| formula | method | remark | volume [Å³ per atom] | expt. |
|---|---|---|---|---|
| fcc Fe | DFT (r2SCAN) | not the ground state; doubtful | 12 | volume 11.89 Å³/atom (diffraction) |